Computed values

| Formula | Space group | System | Method | Remark | Result | expt. |
|---|---|---|---|---|---|---|
| Mg3Se2Te | P-3m1 | - | GGA-PBEsol | - | second-order elastic constant C33 109.6 GPa; second-order elastic constant C44 40.79 GPa | - |
| hexagonal zinc sulfide | - | - | GGA-PBEsol | - | second-order elastic constant C33 150.5 GPa; second-order elastic constant C44 28.50 GPa | C33 = 138 GPa (single crystal, ultrasonic), C44 = 28.6 GPa |
| MgPbO2 | P4mm | - | rev-vdW-DF2 | - | second-order elastic constant C33 13.13 GPa; second-order elastic constant C44 1.98 GPa; Poisson's ratio from the Hill-averaged bulk and shear moduli 0.299 | - |
| Ga2AlP2Sb | P3m1 | - | r²SCAN | - | second-order elastic constant C33 156.9 GPa; second-order elastic constant C44 39.37 GPa; Poisson's ratio from the Hill-averaged bulk and shear moduli 0.247; H_V (empirical estimate) 6.899 GPa; longitudinal wave velocity of the polycrystalline aggregate 5.697 km/s; polycrystalline shear wave velocity 3.304 km/s | - |
| ordered Mg0.25Zn0.75O | P3m1 | - | r²SCAN | - | second-order elastic constant C33 201.3 GPa; second-order elastic constant C44 41.75 GPa | - |
| mercury gallium telluride | I-4 | - | GGA-PBE | - | second-order elastic constant C33 39.99 GPa; second-order elastic constant C44 21.17 GPa; Poisson's ratio from the Hill-averaged bulk and shear moduli 0.246; longitudinal wave velocity of the polycrystalline aggregate 2.751 km/s; polycrystalline shear wave velocity 1.596 km/s; Debye temperature from elastic constants 163.3 K | - |
| Pb2NCl | R-3m | - | LDA | - | second-order elastic constant C33 132.5 GPa; second-order elastic constant C44 38.41 GPa; Poisson's ratio from the Hill-averaged bulk and shear moduli 0.331; longitudinal wave velocity of the polycrystalline aggregate 3.462 km/s; polycrystalline shear wave velocity 1.740 km/s; Debye temperature from elastic constants 209.1 K | - |
| P-gold(I) bromide | - | - | r²SCAN+D3(BJ) | - | second-order elastic constant C33 21.86 GPa; second-order elastic constant C44 9.22 GPa; Poisson's ratio from the Hill-averaged bulk and shear moduli 0.321 | - |
| TaAl | R-3m | - | GGA-PBE | - | second-order elastic constant C33 305.0 GPa; second-order elastic constant C44 30.62 GPa | - |
| titanium dioxide | P3_221 | - | GGA-PBEsol | - | second-order elastic constant C33 64.59 GPa; second-order elastic constant C44 7.98 GPa; Poisson's ratio from the Hill-averaged bulk and shear moduli 0.362; longitudinal wave velocity of the polycrystalline aggregate 5.178 km/s; polycrystalline shear wave velocity 2.406 km/s; Debye temperature from elastic constants 299.1 K | TiO2 (phase not stated): Debye temperature = 760 K (limit as T approaches 0 K); TiO2 (rutile, P42/mnm): longitudinal speed of sound = 9.15 km/s (polycrystal), transverse speed of sound = 5.04 km/s; TiO2 (tetragonal): Poisson's ratio = 0.268 (293 K, polycrystal average from single-crystal data) |
| LaYP2 | P4/mmm | - | LDA | - | second-order elastic constant C33 212.9 GPa; second-order elastic constant C44 40.92 GPa; Poisson's ratio from the Hill-averaged bulk and shear moduli 0.237; longitudinal wave velocity of the polycrystalline aggregate 5.706 km/s; polycrystalline shear wave velocity 3.349 km/s; Debye temperature from elastic constants 383.4 K | - |
| titanium nitride | P6_3/mmc | - | GGA-PBE | - | second-order elastic constant C33 628.2 GPa; second-order elastic constant C44 82.73 GPa; Poisson's ratio from the Hill-averaged bulk and shear moduli 0.277; longitudinal wave velocity of the polycrystalline aggregate 9.388 km/s; polycrystalline shear wave velocity 5.214 km/s; Debye temperature from elastic constants 812.0 K | TiN (Fm-3m): longitudinal speed of sound = 9.4 km/s (Brillouin scattering), transverse speed of sound = 5.72 km/s (Brillouin scattering), Debye temperature = 650 K; TiN (cubic, Fm-3m): Poisson's ratio = 0.19 |
| 2H-silicon carbide | P6_3mc | input structure: wurtzite (B4) | PBEsol+D3(BJ) | - | second-order elastic constant C33 556.2 GPa; second-order elastic constant C44 150.0 GPa; energy relative to the P63mc phase 4.20 meV per atom; Poisson's ratio from the Hill-averaged bulk and shear moduli 0.176; H_V (empirical estimate) 27.97 GPa; longitudinal wave velocity of the polycrystalline aggregate 12.09 km/s | SiC (phase not stated): Poisson's ratio = 0.16 (engineering ceramic), Knoop hardness = 2480 kgf/mm² (100 g load), longitudinal speed of sound = 12200 m/s (ceramic, ultrasonic pulse-echo) |
| ScIn2GaO6 | P-6m2 | - | r²SCAN | - | second-order elastic constant C33 277.2 GPa; second-order elastic constant C44 82.33 GPa; Poisson's ratio from the Hill-averaged bulk and shear moduli 0.327; longitudinal wave velocity of the polycrystalline aggregate 6.801 km/s; polycrystalline shear wave velocity 3.452 km/s; Debye temperature from elastic constants 501.0 K | - |
| ferroelectric lithium tantalate | - | - | LDA | - | second-order elastic constant C33 284.8 GPa; second-order elastic constant C44 101.6 GPa | C33 = 277 GPa (trigonal, single crystal), C44 = 94.9 GPa (single crystal) |
| ordered In0.5Ga0.5P | P3m1 | - | GGA-PBEsol | - | second-order elastic constant C33 159.9 GPa; second-order elastic constant C44 32.49 GPa; Poisson's ratio from the Hill-averaged bulk and shear moduli 0.272; H_V (empirical estimate) 5.949 GPa; longitudinal wave velocity of the polycrystalline aggregate 5.278 km/s; polycrystalline shear wave velocity 2.955 km/s | - |
| α-SnO | P4/nmm | - | rVV10 | - | second-order elastic constant C33 33.20 GPa; second-order elastic constant C44 23.55 GPa | - |
| Ga5AlAs6 | P3m1 | - | r²SCAN | - | second-order elastic constant C33 156.1 GPa; second-order elastic constant C44 42.22 GPa; Poisson's ratio from the Hill-averaged bulk and shear moduli 0.235; H_V (empirical estimate) 7.158 GPa; longitudinal wave velocity of the polycrystalline aggregate 5.227 km/s; polycrystalline shear wave velocity 3.076 km/s | - |
| LuGaAl2O6 | R3 | - | GGA-PBE | - | second-order elastic constant C33 287.0 GPa; second-order elastic constant C44 80.37 GPa; Poisson's ratio from the Hill-averaged bulk and shear moduli 0.292; longitudinal wave velocity of the polycrystalline aggregate 6.832 km/s; polycrystalline shear wave velocity 3.701 km/s; Debye temperature from elastic constants 566.8 K | - |
| YScInN3 | P3m1 | - | r²SCAN+rVV10 | - | second-order elastic constant C33 362.8 GPa; second-order elastic constant C44 97.56 GPa; Poisson's ratio from the Hill-averaged bulk and shear moduli 0.252; longitudinal wave velocity of the polycrystalline aggregate 7.359 km/s; polycrystalline shear wave velocity 4.239 km/s; Debye temperature from elastic constants 599.6 K | - |
| NaLaPI | P4/mmm | at the lattice parameters of NaLaAsI | PBE+D3 | - | second-order elastic constant C33 84.33 GPa; second-order elastic constant C44 15.94 GPa; Poisson's ratio from the Hill-averaged bulk and shear moduli 0.235; longitudinal wave velocity of the polycrystalline aggregate 4.156 km/s; polycrystalline shear wave velocity 2.446 km/s; Debye temperature from elastic constants 258.1 K | - |
| KLaSn2O6 | P4/mmm | - | GGA-PBEsol | - | second-order elastic constant C33 301.1 GPa; second-order elastic constant C44 76.67 GPa; Poisson's ratio from the Hill-averaged bulk and shear moduli 0.265; longitudinal wave velocity of the polycrystalline aggregate 6.572 km/s; polycrystalline shear wave velocity 3.719 km/s; Debye temperature from elastic constants 518.4 K | - |
| W2MoSnS8 | P-6m2 | - | GFN1-xTB (tight binding) | doubtful: it relaxed to a cell whose proportions differ from the given one's by over 8% | second-order elastic constant C33 98.36 GPa; second-order elastic constant C44 4.72 GPa | - |
| ordered In0.25Ga0.75Te | P3m1 | - | PBE+D3(BJ) | - | second-order elastic constant C33 33.34 GPa; second-order elastic constant C44 11.68 GPa; Poisson's ratio from the Hill-averaged bulk and shear moduli 0.240 | - |